{"formula": "monoclinic Co₂Cu₃Pt₃", "sg": "Pm", "xc": "PET-OMat-S (machine-learned potential)", "formation energy per atom [eV per atom]": -0.03}
{"formula": "hexagonal MoTiS₂Se₂", "sg": "P6̄m2", "xc": "SCAN", "remark": "doubtful: it includes the strain energy of another functional's geometry", "formation energy per atom [eV per atom]": -1.02}
{"formula": "Al4CO4", "sg": "Cmc21", "expt.": "formation enthalpy -2303 kJ/mol (powder, 298.15 K, vapour pressure measurements)", "xc": "r2SCAN", "formation energy per atom [eV per atom]": -2.57}
{"formula": "triclinic C₁₈H₁₄O₂Se₂", "sg": "P1̄", "xc": "mBEEF", "remark": "doubtful: it includes the strain energy of another functional's geometry", "formation energy per atom [eV per atom]": -0.06}
{"formula": "trigonal AlScPt₂Ga₂", "sg": "P3̄m1", "xc": "PBEsol", "formation energy per atom [eV per atom]": -0.83}
{"formula": "monoclinic ZrSnS₂Se₂", "sg": "Cm", "xc": "rVV10", "formation energy per atom [eV per atom]": -0.90}
{"formula": "orthorhombic NbRh₂Co", "sg": "Ama2", "xc": "PET-OMat-S (machine-learned potential)", "formation energy per atom [eV per atom]": -0.37}
{"formula": "tetragonal Li₂MgSnTe₄", "sg": "I4̄", "xc": "PBEsol", "formation energy per atom [eV per atom]": -0.61}
{"formula": "tetragonal Hf₅MoNi₄", "sg": "P4/mmm", "xc": "PBEsol", "formation energy per atom [eV per atom]": -0.34}
{"formula": "monoclinic Cd₆SSe₂Te₃", "sg": "Pm", "xc": "PET-OMAD-S (machine-learned potential)", "formation energy per atom [eV per atom]": -0.47}
{"formula": "tetragonal Mo₃Ru₄Ti", "sg": "I4/mmm", "xc": "PET-OMat-S (machine-learned potential)", "formation energy per atom [eV per atom]": -0.02}
{"formula": "tetragonal TiNi₂Ga", "sg": "P4/mmm", "expt.": "TiNi2Ga (Fm-3m): formation enthalpy -170 kJ/mol (give or take 0.023, by high-temperature direct reaction calorimetry)", "xc": "r2SCAN", "formation energy per atom [eV per atom]": -0.42}